Computed values

1. Al<sub>3</sub>TiSc<sub>4</sub> in P4/mmm, neutral V<sub>Sc</sub> defect, pure-element reservoirs, 32-atom supercell: DFT (PBEsol) formation energy 2.35 eV
2. ZrCaP<sub>2</sub>O<sub>8</sub> in C2/m: DFT (PBEsol) compression modulus 67 GPa
3. (010)-oriented TiSi<sub>3</sub>C<sub>4</sub> surface in Cm, slab thickness = 7.8 Å: DFT (LDA) (remark: doubtful: it includes the strain energy of another functional's geometry) surface energy γ 2.41 J m-2
4. Cu2RhSe4 in P2/m: DFT (r2SCAN) volume per atom 19.2 Å³ per atom
5. chalcopyrite AlCuTe<sub>2</sub>, Cd<sub>Cu</sub> defect, substitution level 1/8: DFT (r2SCAN) a 6.109 angstrom, c-axis lattice parameter 12.07 angstrom, mean distance between the dopant and its 4 nearest neighbours 2.825 angstrom, change in cell volume per atom 2.795 %
6. (101)-oriented La<sub>4</sub>Ba surface in I4/mmm, slab thickness = 11.0 Å: hybrid DFT (HSE06) theoretical E<sub>g</sub> 0.00 eV
7. (11-20)-oriented Al<sub>2</sub>Ni<sub>3</sub>PdHf<sub>2</sub> surface in P3m1, slab thickness = 6.1 Å: hybrid DFT (HSE06) (remark: doubtful: it includes the strain energy of another functional's geometry) surface energy γ 2.15 J m-2
8. Fe<sub>9</sub>O<sub>10</sub> in P-1, neutral V<sub>O</sub> defect (site 3 of 5), cell size N<sub>atoms</sub> = 38: hybrid DFT (HSE06) (remark: not the ground state) density of states within about 0.4 eV of the Fermi energy 0.063 states/eV per atom, spin polarisation near the Fermi level -95.16 %, net spin magnetic moment per cell 74 μ_B, maximum site-projected spin moment 3.986 μ_B
9. ordered Zr<sub>0.5</sub>Ti<sub>0.5</sub>I<sub>2</sub>, Nb<sub>Zr</sub> defect in a sheet, substitution level 1/6: HISS (remark: doubtful) EA 3.41 eV
10. LiUN2 in I41/amd, (001) surface, 11.0 Å film: DFT (PBEsol) surface energy γ 0.91 J m-2
11. Ti5WCo4 in P4/mmm: DFT (PBEsol) lowest zone-centre optic mode frequency (negative when imaginary) 56.04 cm-1
12. TiCoAl in Cmcm, (010) surface, 10.4 Å film: DFT (LDA) work function φ 4.05 eV
13. 1T-TiSe<sub>2</sub> in P-3m1, Mn<sub>Ti</sub> defect, substitution level 1/9: hybrid DFT (HSE06) (remark: doubtful: it includes the strain energy of another functional's geometry) ΔE<sub>sub</sub> 2.49 eV
14. NbTa<sub>2</sub>Sc<sub>3</sub>C<sub>6</sub>, thin (010)-oriented layer, approximately 14 Å in thickness, {11-20}-oriented in the parent hexagonal frame, hafnium in place of the outermost scandium: HISS theoretical E<sub>g</sub> 0.00 eV
15. Pd2Al in I4/mmm, (100) surface, 13.2 Å film: HISS theoretical E<sub>g</sub> 0.00 eV
16. ordered W<sub>0.5</sub>Mo<sub>0.5</sub>Si in P4mm: SG4 density of states within about 0.4 eV of the Fermi energy 0.325 states/eV per atom
17. ordered ZnS<sub>0.5</sub>Te<sub>0.5</sub> in Cm, neutral H<sub>i</sub> defect, cell size N<sub>atoms</sub> = 36: hybrid DFT (HSE06) theoretical max. energy gap near E<sub>F</sub> 1.499 eV, theoretical energy gap between occupied and unoccupied states 0.000 eV; vs experiment: undoped ZnS0.5Te0.5 (alloy): band gap 2.36 eV
18. (110)-oriented CrNb<sub>2</sub>Ta<sub>2</sub>N<sub>5</sub> surface in I4mm, slab thickness = 4.3 Å: BEEF-vdW (remark: not the ground state) theoretical E<sub>g</sub> 0.00 eV
19. ScCd<sub>2</sub>LiTe<sub>4</sub> in Fmm2: hybrid DFT (HSE06) theoretical E<sub>g</sub> 2.51 eV
20. (100)-oriented Co<sub>2</sub>YSi<sub>2</sub> surface in I4/mmm, slab thickness = 11.5 Å: DFT (r2SCAN) nearest-neighbor distance averaged over all atoms 2.365 angstrom, separation of the film's two opposite outermost atomic planes 9.905 angstrom, minimum distance between any two atoms 2.177 angstrom
21. Pb<sub>2</sub>AcNaSe<sub>3</sub>S in Imm2: hybrid DFT (HSE06) theoretical E<sub>g</sub> 1.43 eV
22. NbS in P3m1, Si<sub>Nb</sub> defect, substitution level 1/18: MACE-MPA-0 (machine-learned potential) ΔE<sub>sub</sub> 2.48 eV
23. Al<sub>6</sub>Ni<sub>2</sub>CoRu<sub>3</sub> in Amm2, neutral V<sub>Ru</sub> defect (next to 8 Al, 1 Ni and 5 Ru), cell size N<sub>atoms</sub> = 24: DFT (r2SCAN) average outward displacement of the defect's nearest neighbors -0.007 angstrom, maximum atomic displacement in the host lattice 0.046 angstrom
24. Sr<sub>2</sub>B<sub>2</sub>S<sub>5</sub> in P1, Sb<sub>S</sub> defect (site 5 of 5), substitution level 1/20: hybrid DFT (HSE06) theoretical max. energy gap near E<sub>F</sub> 1.611 eV, theoretical energy gap between occupied and unoccupied states 1.611 eV, net spin magnetic moment per cell 1 μ_B, maximum site-projected spin moment 0.195 μ_B
25. AlCu<sub>2</sub>Ti in Fm-3m, Cr<sub>Ti</sub> defect, substitution level 1/8: DFT (LDA) (remark: doubtful: it includes the strain energy of another functional's geometry) ΔE<sub>sub</sub> 1.94 eV
26. MoWV<sub>2</sub>Te<sub>8</sub> in Pmm2, As<sub>Te</sub> defect (next to 2 Mo and 1 V), substitution level 1/16: rVV10 (remark: doubtful: the average over energy may be far from the value at the Fermi level itself, and can even change the other way) spin polarisation near the Fermi level -12.57 %
27. Fe5Al4Si in P4/mmm, (110) surface, 4.0 Å film: DFT (PBEsol) surface energy γ 2.16 J m-2
28. trirutile Ta<sub>2</sub>NiO<sub>6</sub>: DFT (LDA) maximum site-projected spin moment 1.521 μ_B; vs experiment: ordered moment 1.93 μB (for Ni, at 2 K, by neutron diffraction, on a powder)
29. Pb2HfNbO6 in Fm-3m: rMS-RPBEl E<sub>f</sub> -2.05 eV per atom
30. FeLaCa<sub>2</sub>O<sub>6</sub> in R-3, neutral La<sub>Ca</sub> defect, pure-element reservoirs, 40-atom supercell: hybrid DFT (HSE06) (remark: not the ground state; doubtful: it includes the strain energy of another functional's geometry) formation energy -2.08 eV
31. LaO<sub>2</sub> in Immm: hybrid DFT (HSE06) theoretical smallest direct gap 4.498 eV
32. Al<sub>5</sub>Cu<sub>2</sub>Ag in Cm, neutral V<sub>Cu</sub> defect (next to 2 Ag, 5 Al and 5 Cu), pure-element reservoirs, 24-atom supercell: PET-OMAD-S (machine-learned potential) formation energy 0.75 eV